Calculated properties

Compound & Space group & System & Theory & Remark & Result & experimental value \\
\hline
Hf₂ZrVTiN₅ & Imm2, orthorhombic & - & GGA-PBEsol & - & total magnetic moment per atom 0.10 μ_B/atom & - \\
KO₃Cl & Pnma, orthorhombic & (100) surface plane, t_film = 6.9 Å & GGA-PBEsol & doubtful: it includes the strain energy of another functional's geometry & E_surf 0.08 J/m^2 & - \\
W₃Ge₂Si₄ & Fmm2, orthorhombic & (100) surface plane, t_film = 4.6 Å & GGA-PBE & - & DOS within ~0.2 eV of EF 0.692 states/eV per atom & - \\
Si₃Ge₂Sn & Imm2, orthorhombic & - & GGA-PBE & - & cell length a 4.065 Å; cell length b 4.070 Å; unit-cell edge length c 17.31 Å & - \\
LaSc₂GaO₆ & R3, rhombohedral & - & r²SCAN & - & direction-averaged hole mass mh (harmonic mean) 1.821 m0 & - \\
SnSSe & P3m1 & sheet, 1 layer & HSEsol & - & theoretical minimum vertical band gap 2.082 eV & - \\
Ga₃Al₂NP₄ & Cm, monoclinic & - & HSE & - & theoretical largest Eg near the Fermi energy 0.463 eV; theoretical energy gap between occupied and unoccupied states 0.463 eV & - \\
ilmenite-type LiNbO₃ & R3̄, rhombohedral & (112̄0) surface plane, t_film = 5.2 Å & GGA-PBEsol & - & valence band maximum below the vacuum level 7.15 eV & - \\
Cd₃Hg₂ZnTe₆ & P3m1, trigonal & - & GGA-PBE & - & shear modulus (VRH average) 11.53 GPa; Young's modulus (Voigt–Reuss–Hill average) 31.07 GPa; second-order elastic constant C11 51.09 GPa; second-order elastic constant C12 28.97 GPa; second-order elastic constant C13 20.47 GPa & - \\
RuNiSi₂ & P4/mmm, tetragonal & (110) surface plane, t_film = 4.1 Å & AM05 & doubtful: it includes the strain energy of another functional's geometry & E_surf 1.57 J/m^2 & - \\
InGaN₂ & P4̄m2, tetragonal & - & GGA-PBE & doubtful: it includes the strain energy of another functional's geometry & ΔE_mix vs. F4̄3m InN and F4̄3m GaN 36.90 meV per atom & - \\
Zn₂AsBr & R3m, rhombohedral & (112̄0) surface plane, t_film = 10.1 Å & WC & doubtful: it includes the strain energy of another functional's geometry & E_surf 0.32 J/m^2 & - \\
AgCuIn4 & I422 & (100) surface, 10.2 Å film & SevenNet-0 (machine-learned potential) & - & E_surf 0.39 J/m^2 & - \\
NbTe4 & P4/mcc & - & GGA-PBEsol & - & cell volume per atom 28.6 Å3/atom & volume 27.67 Å³/atom (diffraction) \\
GaAl₃B₂N₆ & Cm, monoclinic & - & GGA-PBE & - & CBM effective mass 0.41 m0 & - \\
Cu & - & (110) surface plane, t_film = 5.1 Å & PET-MAD-S 1.6 (machine-learned potential) & - & E_surf 1.86 J/m^2 & Cu (Fm-3m): mean surface energy 1.65 J/m² (solid-vapour) \\
CaHgGeSe₃ & P6̄, hexagonal & In_{Ge} center, site fraction 1/6 & MACE-MPA-0 (machine-learned potential) & - & ΔE_sub -0.71 eV & - \\
HfSeTe & P3m1 & - & rev-vdW-DF2 & - & DOS within ~0.2 eV of EF 0.151 states/eV per atom; mean Fermi velocity ⟨vF⟩ 3.567 10⁵ m/s & - \\
Bi₃SbSe₆ & - & neutral Bi_{Se} center (site 6 of 6) in a sheet, supercell size: 20 atoms & PBE+D4 & doubtful & WF 5.28 eV & - \\
CoNi & P6̄m2, hexagonal & - & GGA-PBEsol & - & cell volume per atom 10.4 Å3/atom & - \\
Na₂TaNbO₆ & R3, rhombohedral & - & MACE-MPA-0+D3(BJ) (machine-learned potential) & - & ΔHf -2.72 eV/atom & - \\
Ti₃Ta₂Nb₃C₄ & P3m1, trigonal & - & PET-OMAD-S (machine-learned potential) & - & ΔHf -0.65 eV/atom & - \\
TlSe & I4/mcm, tetragonal & (101) surface plane, t_film = 10.3 Å & DFT-LDA & doubtful: the cells may differ in a second way, such as a distortion that only some of them made, so their differences needn't come from the stated change & electron affinity 4.66 eV & - \\
GeTiO₃ & R3̄, rhombohedral & 2D sheet, thickness 1 layer & rev-vdW-DF2 & - & valence band maximum below the vacuum level 5.91 eV & - \\
O'3-NaNiO₂ & - & - & DFT-LDA & - & DOS within ~0.2 eV of EF 0.248 states/eV per atom; mean Fermi velocity ⟨vF⟩ 1.380 10⁵ m/s; spin polarisation near the Fermi level 86.14 %; largest local magnetic moment (spin contribution) 0.687 Bohr magnetons & ordered moment 1 μB (monoclinic Jahn-Teller distorted layered structure, powder, for Ni, neutron diffraction) \\
ZnCdIn2Al2O8 & Imm2 & - & MACE-MPA-0 (machine-learned potential) & - & shear modulus (VRH average) 61.69 GPa; Young's modulus (Voigt–Reuss–Hill average) 162.5 GPa; maximum phonon frequency at Γ (simulation cell) 658.8 cm-1; ΔE_mix vs. Imma CdInAlO₄ and Imma ZnInAlO₄ 7.975 meV per atom; Hill-averaged Poisson ratio 0.317; aggregate compressional wave velocity VP 6.299 km s⁻¹ & - \\
CuAl₃ & C2/m, monoclinic & Ga_{Al} center (next to 8 Al and 4 Cu), site fraction 1/27 & GGA-PBEsol & - & DOS within ~0.4 eV of EF 0.337 states/eV per atom & - \\
trirutile Li₂TiF₆ & - & (001) surface plane, t_film = 9.1 Å & r²SCAN & - & valence band maximum below the vacuum level 8.85 eV & - \\
Ru₄IrCu₃Al₆ & Amm2, orthorhombic & Ga_{Al} center (site 3 of 6), x_Ga = 16.7% & optB88-vdW & - & DOS within ~0.4 eV of EF 0.475 states/eV per atom & - \\
Fe & Fm3̄m, cubic & (001) surface plane, t_film = 20.5 Å & EAM (force field) & - & E_surf 1.49 J/m^2 & Fe (Im-3m): mean surface energy 2.475 J/m² (extrapolated to 0 K, from the liquid's surface tension) \\
BiPd & P6₃/mmc, hexagonal & (112̄0) surface plane, t_film = 13.0 Å & PW91 & - & WF 4.34 eV & - \\
Mg₃ZnS₄ & Cm, monoclinic & - & r²SCAN & - & average bond length from S to its 4 closest atoms 2.421 Å & - \\